Calculated properties

At the DFT-HSE06 level, a (11-20)-oriented surface of hexagonal PtPd<sub>5</sub> (P-6m2, No. 187) (6.8 Å film) (remark: doubtful: it includes the strain energy of another functional's geometry) shows a surface energy γ of 1.57 J/m2.

At the DFT-HSE06 level, a (110)-oriented surface of tetragonal CrTaC<sub>2</sub> (P4/mmm, No. 123) (4.3 Å film) (remark: doubtful) shows a work function Φ of 3.64 eV.

At the PET-MAD-S 1.6 (machine-learned potential) level, a substitutional cadmium impurity at the tantalum site in tetragonal ditantalum silicide (I4/mcm, No. 140) (1 in 16) shows a substitutional energy of 2.57 eV.

According to MS2, a neutral molybdenum-site vacancy (next to 6 N) in trigonal Ta<sub>2</sub>Mo<sub>2</sub>CN<sub>3</sub> (P3m1, No. 156) (32-atom cell, from the pure elements) (remark: doubtful: it includes the strain energy of another functional's geometry) has a formation energy E<sub>f</sub> of 1.82 eV.

According to DFT-PBEsol, GdAgSi (P-62m) has a mean density of states in a window of roughly ±0.4 eV centred on E<sub>F</sub> of 0.306 states/eV per atom, a spin polarization P close to the Fermi level of -21.07 % and a maximum local spin moment of 6.995 μB.

At the DFT-HSE06 level, the (001) surface of Nb6Mn5Ru (Immm) (12.9 Å film) shows a work function Φ of 4.53 eV.

According to DFT-PBEsol, C substituting for N in Mn8N (Fm-3m) (1 in 4) (remark: doubtful) has a substitutional energy of 1.28 eV.

According to DFT-PBEsol, the (110) surface of Zr4AuIn3 (P4/mmm) (4.4 Å film) has a work function Φ of 3.99 eV.

At the DFT-PBEsol level, a (010)-oriented surface of orthorhombic WRuO<sub>4</sub> (Cmmm, No. 65) (10.3 Å film) shows a work function Φ of 5.25 eV.

According to DFT-PBEsol, orthorhombic Cs<sub>4</sub>K<sub>3</sub>RbHg<sub>4</sub>Te<sub>4</sub> (P222, No. 16) has an atomic volume of 39.1 Å3/atom.

According to MACE-MPA-0 (machine-learned potential), the (110) surface of RuPdP (F-43m) (7.8 Å film) has a surface energy γ of 1.33 J/m2.

At the mBEEF level, a neutral niobium-site vacancy in tetragonal TaNb<sub>4</sub>Cu<sub>4</sub>Si<sub>4</sub> (I4/m, No. 87) (26-atom cell, from the pure elements) (remark: doubtful: it includes the strain energy of another functional's geometry) shows a formation energy E<sub>f</sub> of 3.72 eV.

According to DFT-PBEsol, tetragonal MgRu<sub>2</sub>Al<sub>3</sub> (P4/mmm, No. 123) has a ΔE<sub>f</sub> of -0.50 eV/atom.

According to HISS, a substitutional phosphorus impurity at the nitrogen site (4-fold site) in orthorhombic Ba<sub>5</sub>NbN<sub>4</sub>F<sub>2</sub> (Amm2, No. 38) (1 in 16) (remark: doubtful: the average over energy may be far from the value at the Fermi level itself, and can even change the other way) has a mean density of states in a window of roughly ±0.4 eV centred on E<sub>F</sub> of 0.136 states/eV per atom.

At the WC level, monoclinic Ba<sub>3</sub>Cu<sub>2</sub>Si<sub>4</sub> (C2/m, No. 12) (remark: doubtful: it includes the strain energy of another functional's geometry) shows a ΔE<sub>f</sub> of -0.39 eV/atom.

According to DFT-HSE06, hexagonal MnCoGe has a mean density of states in a window of roughly ±0.4 eV centred on E<sub>F</sub> of 0.317 states/eV per atom, a spin polarization P close to the Fermi level of -23.58 % and a maximum local spin moment of 3.972 μB. Experimentally, it has an ordered moment of 2.4 μB (hexagonal Ni2In-type, for Mn, NMR).

According to DFT-r2SCAN, a (100)-oriented surface of tetragonal Cs<sub>2</sub>RuO<sub>2</sub>Cl<sub>4</sub> (I4/mmm, No. 139) (14.5 Å film) has an electron affinity of 5.19 eV.

According to r²SCAN+SOC, tetragonal Ca<sub>2</sub>Rh (I4/mcm, No. 140) (remark: doubtful: it includes the strain energy of another functional's geometry) has a ΔE<sub>f</sub> of -0.33 eV/atom.

At the DFT-HSE06 level, a substitutional aluminum impurity at the gallium site in trigonal Ta<sub>10</sub>Ga<sub>6</sub>N (P-31m, No. 162) (1 in 12) (remark: doubtful: the average over energy may be far from the value at the Fermi level itself, and can even change the other way) shows a mean density of states in a window of roughly ±0.4 eV centred on E<sub>F</sub> of 0.304 states/eV per atom.

According to DFT (LDA), monoclinic Y<sub>6</sub>PSe<sub>3</sub>S<sub>2</sub> (C2/m, No. 12) (remark: doubtful: it includes the strain energy of another functional's geometry) has a ΔE<sub>f</sub> of -2.06 eV/atom.

At the rVV10 level, a sheet of GeO (Imm2) (2 layers) shows a VBM depth below vacuum of 5.65 eV.

According to DFT-r2SCAN, a neutral phosphorus-site vacancy (site 2 of 6) in monoclinic In<sub>3</sub>GaAl<sub>2</sub>P<sub>6</sub> (Cm, No. 8) (36-atom cell) has a mean radial displacement of the defect's first coordination shell (positive outward) of -0.204 Å and a largest atomic shift in the host crystal of 0.736 Å.

At the PET-OMat-S (machine-learned potential) level, monoclinic Ba<sub>4</sub>Ir<sub>2</sub>CuAu (Pm, No. 6) shows a Ba<sub>2</sub>IrCu–Ba<sub>2</sub>IrAu mixing energy (R3m endmembers as reference) of 8.641 meV/atom.

According to AM05, monoclinic Ca<sub>3</sub>Bi<sub>3</sub>As<sub>2</sub>PSe<sub>3</sub> (Cm, No. 8) (remark: doubtful: it includes the strain energy of another functional's geometry) has a ΔE<sub>f</sub> of -0.92 eV/atom.